trigonal Zn$_2$Cd$_4$SeTe$_5$ (P3m1) | PET-MAD-S 1.6 (machine-learned potential) | formation enthalpy -0.60 eV/atom
orthorhombic sulfur (S) (C222$_1$) | r2SCAN+D3(BJ) | lowest zone-center optical phonon frequency (negative if imaginary) 75.45 cm^-1
tetragonal NbWMo$_2$ (P4/mmm) | PBEsol | average DOS within approximately ±0.2 eV of the Fermi level 0.476 states/eV per atom | ⟨v$_F$⟩ 7.407 10⁵ m/s | G$_{VRH}$ 119.8 GPa | VRH Young's modulus 312.8 GPa | elastic constant C$_{11}$ 420.5 GPa | elastic constant C$_{12}$ 220.8 GPa
post-perovskite magnesium metagermanate, -1% biaxial strain parallel to (010) | r2SCAN (remark: without LO-TO splitting) | highest-frequency Γ mode without LO–TO splitting 775 cm^-1 [experimental value: unstrained MgGeO3 (R-3): highest zone-centre phonon 719 cm⁻¹ (powder, 293 K, Raman spectroscopy)]
rhombohedral InGa$_4$AsSb$_4$ (R3m) | HSE06 (remark: doubtful: it includes the strain energy of another functional's geometry) | formation enthalpy -0.24 eV/atom
chalcopyrite silver aluminum telluride, -0.8% biaxial strain parallel to (110) | r2SCAN | relative change in the (110) interplanar spacing 0.742 %
rhombohedral MgZn$_4$S$_4$Te (R3m) | PBEsol (remark: without LO-TO splitting) | highest-frequency Γ mode without LO–TO splitting 376 cm^-1
tetragonal Rb$_2$NaAuO (P4/mmm) | HSE06 | calculated E$_{gap}$ 1.67 eV
cubic LiZrPtGa (F$\bar{4}$3m) | PBEsol | lowest zone-center optical phonon frequency (negative if imaginary) 157.1 cm^-1 | direction-averaged optical dielectric constant 17.64 | polarization-averaged long-wavelength refractive index 4.199 | signed birefringence (n$_ε$ − n$_ω$) 0.000
cubic Ca$_2$Ir (Fm$\bar{3}$m) | r2SCAN (remark: without LO-TO splitting) | highest-frequency Γ mode without LO–TO splitting 211 cm^-1
AgGaSe2 (R-3m) | LDA | average DOS within approximately ±0.2 eV of the Fermi level 0.360 states/eV per atom | ⟨v$_F$⟩ 4.758 10⁵ m/s
monoclinic In$_4$AlAs$_3$Sb$_2$ (Cm) | r2SCAN | volume 29.7 Å³/atom
tetragonal Ca$_2$HfSe$_4$ (I4/mmm) | PBEsol | volume 27.1 Å³/atom
rhombohedral CaNi$_4$O$_8$ (R$\bar{3}$m), -0.5% uniaxial deformation along [0001] | rev-vdW-DF2+U | magnetic moment 0.15 μB/atom
tetragonal MnZn$_3$Te$_4$ (P$\bar{4}$2m) | PBEsol | calculated E$_{gap}$ 0.91 eV
trigonal MoVS$_2$Se$_2$ (P3m1), 1 GPa | HSE12s | calculated E$_{gap}$ 0.00 eV
VIr (C2/m) | PBEsol | average DOS within approximately ±0.4 eV of the Fermi level 1.068 states/eV per atom
1T-VS2 (P-3m1) | r2SCAN+SOC | magnetic moment 0.33 μB/atom
cubic CaPdF$_6$ (Fm$\bar{3}$m) | LDA (remark: doubtful: it includes the strain energy of another functional's geometry) | formation enthalpy -2.43 eV/atom
hexagonal AuCu (P$\bar{6}$m2) | mBEEF | volume 14.5 Å³/atom [experimental value: AuCu (P4/mmm): volume 14.39 Å³/atom (diffraction)]
tetragonal SrCaO$_2$ (I4$_1$/amd), -1.5% uniaxial deformation along [110] | r2SCAN+D3(BJ)-ATM | calculated minimum vertical band gap 3.937 eV
LaCoAl5 (P4/mmm) | PET-OMat-S (machine-learned potential) | G$_{VRH}$ 62.29 GPa | VRH Young's modulus 149.0 GPa | elastic constant C$_{11}$ 166.7 GPa | elastic constant C$_{12}$ 33.97 GPa | elastic constant C$_{13}$ 38.76 GPa | elastic constant C$_{33}$ 179.9 GPa
monoclinic Mg$_2$La$_2$Au$_2$Si$_3$Ge (C2) | HISS | volume 20.1 Å³/atom
monoclinic B$_4$N$_3$P (Cm) | RPA@r2SCAN | formation enthalpy -0.65 eV/atom